Calculated properties

crystal, symmetry, expt., functional, result
TcBr4, I4/mmm, -, r2SCAN+rVV10, heat of formation -0.31 eV atom⁻¹
tetragonal USiO5, P4/n, -, r²SCAN, heat of formation -3.07 eV atom⁻¹
trigonal Co5Ni, P-3m1, -, r²SCAN, largest atom-resolved magnetic moment 2.10 Bohr magnetons; magnetization 1.83 T; absolute spin polarisation at the Fermi level 63 %; energy by which FM order is favored over the best competing order 108 meV per magnetic atom
trigonal Ca6Nb2S11, P-3, -, r²SCAN, magnetic moment per atom 0.00 μB per atom
RbBa3O3, I4/mmm, -, r²SCAN, atomic volume 32.3 Å³/atom
rhombohedral Fe3Cr3O8, R-3m, -, r2SCAN+U, atomic volume 10.6 Å³/atom
hexagonal NaAuSb, P6_3/mmc, -, r²SCAN, magnetic moment per atom 0.15 μB per atom
TlPrHg2Te4, P-3m1, -, r2SCAN+rVV10, calculated density 7.33 g/cc
Ca2NBr, R-3m, -, HSE, magnetic moment per atom 0.00 μB per atom
triclinic PtTe2I6, P-1, -, r2SCAN+rVV10, atomic volume 37.8 Å³/atom
AlBO3, I-4m2, AlBO3 (R-3c): volume = 7.91 Å³/atom (diffraction), GGA-PBE, atomic volume 7.5 Å³/atom
monoclinic SnNbS3, P2_1/c, -, r²SCAN, calculated density 4.44 g/cc; energy relative to competing phases 85 meV atom⁻¹; cohesive energy 4.58 eV atom⁻¹; total density of states (TDOS) at EF 0.26 per eV per atom
CaHfF6, Fm-3m, -, r²SCAN, "Debye average elastic wave velocity (vm) 2.53 km s⁻¹; highest acoustic velocity v_max over all propagation directions 6.78 km s⁻¹; minimum sound velocity over all directions 1.55 km s⁻¹; polycrystalline specific acoustic impedance ρv_L 18.5 MRayl; Cahill–Watson–Pohl κL,min at T = 300 K 0.74 W/m·K"
rhombohedral Mn2FeMoO6, R3, -, r²SCAN, calculated E_gap 0.00 eV
cubic GdAu6Cd, Fm-3m, -, r²SCAN, atomic volume 19.2 Å³/atom
tetragonal Be2MnF6, I-42m, -, r2SCAN+U, atomic volume 21.4 Å³/atom
monoclinic As2O3, P2_1, "As2O3 (cubic, Fd-3m): density = 3.86 g/cm³", r2SCAN+D4, calculated density 3.80 g/cc
tetragonal BaTbCuO2(BO3), P4bm, -, r²SCAN, shear modulus G 65 GPa; elastic modulus 165 GPa
hexagonal BiTeCl, P6_3mc, -, r2SCAN+rVV10, calculated density 6.24 g/cc; cohesive energy 2.84 eV atom⁻¹
monoclinic Ca(OH)2, C2/c, -, r2SCAN+rVV10, magnetic moment per atom 0.00 μB per atom
rhombohedral Ti2PTe2, R-3m, -, r2SCAN+D4, magnetic moment per atom 0.00 μB per atom
trigonal NaNi2S3, P-3m1, -, r2SCAN+rVV10, atomic volume 17.8 Å³/atom
triclinic Li2MnO2, P1, -, r2SCAN+rVV10, heat of formation -1.94 eV atom⁻¹
MnCrO(PO4), C2/c, -, r2SCAN+U, calculated density 4.04 g/cc